DFT results

orthorhombic La$_2$NiPt in Amm2; r2SCAN; theoretical band gap 0.00 eV
tetragonal GePt$_2$Rb$_2$ in I4/mmm; optB86b-vdW; theoretical band gap 0.00 eV
monoclinic AuRbS$_3$ in C2/c; r2SCAN; theoretical band gap 2.18 eV
wurtzite ClLi; HSE06; theoretical band gap 7.33 eV [experiment: ClLi (rock salt, Fm-3m): band gap = 9.4 eV (mostly low-temperature values)]
orthorhombic AsGe$_3$KP$_2$ in Pnma; HSE06; theoretical band gap 1.53 eV
Ti8O9 in C2/m, no spin; r2SCAN; theoretical band gap 0.00 eV
orthorhombic Ag$_2$S$_2$SnTe in Cmc2$_1$; HSE06+D3; theoretical band gap 1.23 eV
BiScS3 in R3c; HSE06; theoretical band gap 2.43 eV
rhombohedral Bi$_7$Ca$_{12}$Ge$_{12}$InO$_{48}$ in R$\bar{3}$; r2SCANh; theoretical band gap 3.93 eV
cubic Ga$_{16}$Hf$_6$Rh$_7$ in Fm$\bar{3}$m; r2SCAN; theoretical band gap 0.00 eV
cubic Co$_2$LiS$_4$ in Fd$\bar{3}$m; r2SCAN; theoretical band gap 0.00 eV
wurtzite ZnSe in P63mc; HSE06; theoretical band gap 2.52 eV [experiment: band gap = 2.8 eV (wurtzite, 300 K, direct)]
chalcopyrite-type LiN$_2$P; HSE06; theoretical band gap 5.14 eV
triclinic Au$_7$Pd$_4$Y in P$\bar{1}$; r2SCAN; theoretical band gap 0.00 eV
tetragonal Ag$_2$GaInSe$_4$ in I$\bar{4}$; HSE06+D3; theoretical band gap 1.26 eV [experiment: AgGa0.5In0.5Se2 (alloy, I-42d): band gap = 1.4 eV (optical transmission edge)]
Ba1 Ca1 In6 O12 Sr1 in No. 174; HSE06; theoretical band gap 3.55 eV
orthorhombic AlNO$_2$Zn$_2$ in Pca2$_1$; HSE06; theoretical band gap 3.07 eV
HfNb2C2 in Immm; r2SCAN+rVV10; theoretical band gap 0.00 eV
tetragonal As$_4$CdGe$_2$Mg in I$\bar{4}$; HSE06; theoretical band gap 1.11 eV
orthorhombic N$_4$Pr$_2$W in Fddd; HSE06 (remark: 4f levels left out); theoretical band gap 2.15 eV
triclinic Ca$_{11}$F$_{12}$MgO$_{12}$ in P1; HSE06; theoretical band gap 5.63 eV
monoclinic CsS$_2$Sb in P2$_1$/c; HSE06; theoretical band gap 2.61 eV
orthorhombic AlInN$_2$ in Pna2$_1$; HSE06; theoretical band gap 2.79 eV [experiment: Al0.5In0.5N (alloy, wurtzite, P63mc): optical gap = 2.56 eV (film, sputtered on sapphire, degenerate n-type 10^20-10^21 cm-3, Burstein-Moss shifted)]
monoclinic Ge$_4$(CO$_3$)Cl$_6$·H$_2$O in P2$_1$/m; HSE06; theoretical band gap 4.29 eV
triclinic Cd$_{15}$Mg$_8$PbS$_{24}$ in P1; r2SCANh; theoretical band gap 2.24 eV
Mg2CdTeSe2 in P3m1; HSE06; theoretical band gap 1.79 eV
triclinic Ba$_{24}$Mo$_7$O$_{48}$Ru in P$\bar{1}$; HSE06; theoretical band gap 1.58 eV
Sr15Cu8PdO24 in C2; HSE06; theoretical band gap 2.18 eV
orthorhombic CuGd$_2$NaS$_4$ in Cmcm; HSE06; theoretical band gap 1.89 eV
monoclinic Ba$_3$Mg$_2$O$_{14}$Si$_4$Sr in Cm; r2SCAN; theoretical band gap 5.22 eV
Ruddlesden-Popper O$_4$Sr$_2$Ti; G0W0 with spin-orbit coupling; theoretical band gap 4.01 eV [experiment: band gap = 3.52 eV (powder, 295 K, diffuse reflectance)]
TbNb2N4 in Cmcm; HSE06 (remark: 4f levels left out); theoretical band gap 0.00 eV